Calculated properties

formula  space group  case  functional  volume [Å³/atom]  measured
Mn2FeO3  #10  (001)-plane biaxial strain: -0.75%  PBE  10.5  -
MnFePtPd  #47  -  SevenNet-l3i5 (machine-learned potential)  14.5  -
ordered Si2.5Ge0.5C2  #44  (001)-plane biaxial strain: -0.75%  PET-OMat-S (machine-learned potential)  12.0  -
ordered Cs0.5Li0.5Cl0.5Br0.5  #160  0.5 GPa  PET-OMat-S+D3(BJ) (machine-learned potential)  28.3  -
RuCo2Ni2Si10  #166  (0001)-plane biaxial strain: +2%  GFN1-xTB (tight binding)  14.9  -
bismuth telluride  #166  -  MACE-MPA-0+D3(BJ) (machine-learned potential)  33.9  volume 33.95 Å³/atom (diffraction)
TiSi  Cmmm  +2.4% biaxial strain in the (100) plane  PBE  15.1  -
cubic indium phosphide  #216  (001)-plane biaxial strain: -1.2%  GFN1-xTB (tight binding)  26.4  unstrained InP (F-43m): volume 25.03 Å³/atom (diffraction)
Cd3SeTe2  #21  -  Stillinger-Weber (force field)  30.3  -
ordered InP0.25As0.75  #160  -  GFN1-xTB (tight binding)  27.7  -
ordered NiGe0.5Si0.5  #4  (001)-plane biaxial strain: +2%  PET-OMat-S (machine-learned potential)  12.5  -
C15 TaV2  Fd-3m  -  PBEsol  14.7  volume 15.29 Å³/atom (diffraction)